First-principles data

MgRh2Li (space group Fm-3m); GAM (remark: without LO-TO splitting); highest-frequency Γ mode without LO–TO splitting: 419 1/cm
Au2CuAsSe4 (space group I-42m); hybrid DFT (HSE06) (remark: doubtful: the cell and its end members may not have kept one structure); ΔH_mix relative to Cu3AsSe4 (I-42m) and Au3AsSe4 (I-42m): 18.97 meV per atom
Hg2Zn2S3Se (space group R3m); hybrid DFT (HSE06); formation energy per atom: -0.6 eV/atom
Zn2ScSbO6 (space group R3); MACE-MPA-0 (machine-learned potential); average volume per atom: 11 Å3/atom
Ru2TaSi (space group P4/mmm); DFT (LDA); lowest zone-center optical phonon frequency (negative if imaginary): 134.0 1/cm
PbHf2Ba3O9 (space group P-3m1); r2SCAN+rVV10; formation energy per atom: -3.2 eV/atom
Cu3AsS4 (space group I-42m), +1% uniaxial strain along [100]; DFT (r2SCAN); average volume per atom: 18 Å3/atom [experimental value: unstrained Cu3AsS4 (Pmn21): volume 18.46 Å³/atom (diffraction)]
TiAgB (space group Cmcm); DFT (r2SCAN); average DOS within approximately ±0.2 eV of the Fermi level: 0.398 states/eV per atom
GaAl3N3Bi (space group P3m1); DFT (LDA); lowest zone-center optical phonon frequency (negative if imaginary): 28.29 1/cm
germanium monosulfide (GeS) (space group P3m1); PBEsol on HSE06 bands + spin-orbit coupling; electron mobility (directional average, 300 K): 96.26 cm²/Vs; 300 K electron mobility parallel to the basal plane: 110.2 cm²/Vs; average electron mobility μe parallel to the strain plane at 300 K: 110.2 cm²/Vs; hole mobility μh at 300 K (averaged over directions): 47.80 cm²/Vs; basal-plane hole mobility at 300 K: 21.07 cm²/Vs; hole mobility parallel to c at T = 300 K: 101.3 cm²/Vs [experimental value: GeS (orthorhombic, Pnma): hole mobility 90 cm²/(V s), hole mobility 70 cm²/(V s) (300 K)]
Co2BaF6 (space group P-31m), +0.8% uniaxial strain along [11-20]; AM05+U; magnetic moment: 0.7 μB/atom
magnesium boron nitride (Mg3BN3) (space group P4/mmm); r2SCANh; average volume per atom: 11 Å3/atom [experimental value: Mg3BN3 (P63/mmc): volume 12.46 Å³/atom (diffraction)]
CdCa3F4Cl4 (space group Pm); r2SCAN+D3(BJ); Γ-point frequency of the computational cell's topmost phonon branch: 372.6 1/cm; ΔH_mix relative to CdFCl (R-3m) and CaFCl (R-3m): -3.340 meV per atom
Be2CdZn3Se6 (space group P3m1); DFT-PBEsol; lowest zone-center optical phonon frequency (negative if imaginary): 30.61 1/cm; direction-averaged optical dielectric constant: 6.916; orientationally averaged refractive index in the long-wavelength limit: 2.630
Sn4O2F2IBr (space group Cmm2); SevenNet-l3i5+D3(BJ) (machine-learned potential) (remark: doubtful: the cell and its end members may not have kept one structure); ΔH_mix relative to Sn2OFBr (Cmme) and Sn2OFI (Cmme): 2.707 meV per atom
GaAgP2Se5S (space group P1); HSE06+D3; cell length a: 6.287 Å; b-axis length: 6.306 Å; lattice constant c: 7.133 Å; theoretical density: 4.691 g/cc; mean nearest-neighbor separation: 2.253 Å
Al2Ir6B (space group Fm-3m); PET-MAD-S 1.6 (machine-learned potential); average volume per atom: 14 Å3/atom
Br4ICl3 (space group Imm2); rVV10; average volume per atom: 31 Å3/atom
TiGe3O8 (space group C2/m), on the lattice of SnGe3O8; DFT (r2SCAN); mean nearest-neighbor separation: 1.913 Å; average Ti-site bond length (6 nearest neighbors): 1.972 Å
Al2GaB2N5 (space group R3m), -2.25% biaxial strain in the (0001) plane; DFT (r2SCAN) (remark: doubtful); κph ∥ c at 300 K: 17.57 W m⁻¹ K⁻¹
ScGaSrS4 (space group P4/nbm); hybrid DFT (HSE06); elastic tensor component C13: 15.91 GPa; elastic tensor component C33: 118.7 GPa; elastic tensor component C44: 11.99 GPa; VRH Poisson's ratio: 0.286; longitudinal wave velocity of the polycrystalline aggregate: 4.253 km/s; transverse wave speed cT in a polycrystalline solid: 2.327 km/s
Cu3Sc3SiSe8 (space group P-4); PET-OMAD-S (machine-learned potential); K0: 50 GPa
AlAgSTe (space group Cc); r2SCAN+D3(BJ)+SOC; orientationally averaged effective hole mass (harmonic average): 0.401 m_0
LiAlSe2 (space group P-4m2); r2SCAN50; theoretical Eg^dir: 6.021 eV [experimental value: LiAlSe2 (Pna21): band gap 3.6 eV (powder, optical band gap)]